First-principles data

formula; symmetry; case; functional; remark; result; experimental value
hexagonal indium(II) selenide (InSe); P6₃/mmc; -; DFT (PBE); -; "DOS near E_F (about ±0.2 eV) 0.348 states/eV per atom; average Fermi velocity 7.300 10⁵ m/s; E − E(I4/mcm) 33.09 meV/atom"; -
FeAl; Pm-3m; -; DFT-LDA; -; "DOS near E_F (about ±0.2 eV) 1.013 states/eV per atom; average Fermi velocity 3.342 10⁵ m/s; spin polarisation of the electronic states near the Fermi level -73.09 %; maximum local spin moment 0.750 μB"; ordered moment 0 μB (for Fe)
hexagonal AlBiO₄; P6₃mc; -; SevenNet-l3i5 (machine-learned potential); -; atomic volume 27 A^3/atom; -
orthorhombic Y₃LiAg₂Mg₃; Amm2; -; DFT (PBEsol); -; enthalpy of formation -0.1 eV/atom; -
rock-salt cerium monoxide; -; (111) biaxial strain, ε_∥ = -1.5%, ε_⊥ = 0; SevenNet-0 (machine-learned potential); -; "strain energy per atom 7.824 meV/atom; average in-plane stress (tensile positive) -5.653 GPa"; -
rhombohedral octalithium plumbate (Li₈PbO₆); R-3; under uniaxial strain of +0.8% in the [0001] direction; DFT (r2SCAN); -; theoretical bandgap 3.0 eV; -
La3FeAl2O9; P4/mmm; -; DFT (PBEsol); -; "DOS near E_F (about ±0.4 eV) 0.186 states/eV per atom; spin polarisation of the electronic states near the Fermi level -58.66 %; maximum local spin moment 2.220 μB"; -
trigonal InGaS₂; P-3m1; -; DFT (PBE); -; average electron effective mass 0.17 m_e; -
tetragonal zirconium disulphide (ZrS₂); P4₂/nmc; -; hybrid DFT (HSE06); -; theoretical bandgap 1.6 eV; ZrS2 (phase not stated): band gap 1.68 eV (single crystal, 298 K, indirect, E perpendicular to c, optical transmission)
hexagonal WMoTe₄; P-6m2; -; SCAN; -; theoretical lowest direct band-gap energy E_dir 0.894 eV; -
monoclinic Ga₂PAs; Cm; +1.5% (001) biaxial strain; GFN1-xTB (tight binding); -; atomic volume 24 A^3/atom; -
cubic CsSb₂Se₆; Fd-3m; -; DFT-LDA; -; DOS near E_F (about ±0.4 eV) 0.573 states/eV per atom; -
trigonal Ti₂S₃Se; P3m1; -; PBE+D3(BJ); -; K_0 45 GPa; -
Pb2Ge5Si5; P3m1; -; DFT (r2SCAN); -; atomic volume 24 A^3/atom; -
hexagonal MoPBr; P-6m2; -; optB88-vdW; -; DOS near E_F (about ±0.2 eV) 1.062 states/eV per atom; -
rutile TiO2; P42/mnm; -; PET-OMat-S (machine-learned potential); -; lowest ω_opt(Γ) (< 0 if imaginary) -119.2 cm⁻¹; -
HfTi3O8; C2/m; -0.8% uniaxial strain along [001]; DFT (PBE); -; "harmonic average of the effective mass of holes over crystal directions 2.983 m_e; strain energy per atom 0.330 meV/atom; σ_uniaxial (tensile > 0) -1.157 GPa"; -
Hf3TiVN5; Imm2; +2% uniaxial strain along [010]; DFT (PBEsol); doubtful; DOS near E_F (about ±0.2 eV) 0.543 states/eV per atom; -
orthorhombic Mg₆CdZnSe₈; Cmmm; -; DFT-LDA; -; longest Zn bond length in the first coordination shell 2.690 angstrom; -
tetragonal Zn₃S₂Se; I-4m2; -; DFT (r2SCAN); -; "lattice parameter a 3.874 angstrom; length of lattice vector c 16.45 angstrom; theoretical density 4.564 g/cm³; average nearest-neighbor distance ⟨d_NN⟩ 2.359 angstrom; distance from zinc to the closest atom in its first coordination shell 2.345 angstrom; longest Zn bond length in the first coordination shell 2.430 angstrom"; -
cubic Sr₂CoWS₆; Fm-3m; -; DFT (PBE); doubtful; "DOS near E_F (about ±0.2 eV) 0.464 states/eV per atom; spin polarisation of the electronic states near the Fermi level -8.18 %"; -
tetragonal NaYAsBr; P4/mmm; -1% (001) biaxial strain; DFT (PBEsol); -; lowest ω_opt(Γ) (< 0 if imaginary) 62.04 cm⁻¹; -
cubic cesium thallium trichloride (CsTlCl₃); Fm-3m; under uniaxial strain of -1% in the [111] direction; DFT (r2SCAN); -; "lattice parameter a 11.17 angstrom; theoretical density 4.233 g/cm³; average nearest-neighbor distance ⟨d_NN⟩ 2.903 angstrom; distance from chlorine to the closest atom in its first coordination shell 2.607 angstrom; longest Cl bond length in the first coordination shell 2.607 angstrom; average Poisson strain 0.422 %"; -
monoclinic BiSb₃Se₂Te₄; Pm; -; PBE+D3(BJ); -; "theoretical density 6.830 g/cm³; average nearest-neighbor distance ⟨d_NN⟩ 2.988 angstrom; lattice parameter a 7.308 angstrom; b lattice parameter 4.215 angstrom; length of lattice vector c 10.10 angstrom; β (conventional cell) 103.9 degrees"; -
Sc2GaAlO6; Cm; -; SevenNet-l3i5 (machine-learned potential); -; K_0 121 GPa; -
orthorhombic RuNiGe₂; Pmc2₁; (001) biaxial strain, ε_∥ = +2.4%, ε_⊥ = 0; DFT (r2SCAN); -; "average nearest-neighbor distance ⟨d_NN⟩ 2.416 angstrom; distance from nickel to the closest atom in its first coordination shell 2.393 angstrom; longest Ni bond length in the first coordination shell 2.542 angstrom"; -
orthorhombic CaPbHf₂O₆; Amm2; -; PBE0@PBE; -; theoretical bandgap 5.1 eV; -
YAl3B2N6; P3m1; -; DFT (PBE); -; harmonic average of the effective mass of holes over crystal directions 1.615 m_e; -
hexagonal Li₉Sn₄; P6₃/mmc; +1.6% (0001) biaxial strain; DFT (PBE); -; "lattice parameter a 4.821 angstrom; length of lattice vector c 25.62 angstrom; theoretical density 3.460 g/cm³; average nearest-neighbor distance ⟨d_NN⟩ 2.823 angstrom; distance from tin to the closest atom in its first coordination shell 2.694 angstrom; longest Sn bond length in the first coordination shell 3.391 angstrom"; -
Sc3Co2Ge3; Cmcm; -2% biaxial strain in the (001) plane; DFT (PBEsol); -; theoretical bandgap 0.0 eV; -
CdZnSn2O6; R3; -; MACE-MPA-0+D3(BJ) (machine-learned potential); -; atomic volume 12 A^3/atom; -
CoPt; Pm-3m; -; DFT (PBE); doubtful: the cell is unstable against strain in DFT; "elastic constant C11 117.3 GPa; elastic constant C12 252.6 GPa; elastic constant C44 122.8 GPa"; -